Computed values

formula	space group	functional	energy of Mn²⁺'s emission [eV]
ZnSc₂O₄	Fd3̄m	a hybrid's calculation of manganese's light (HSE06 ΔSCF on r2SCAN+U's structure, scaled to measurement)	2.471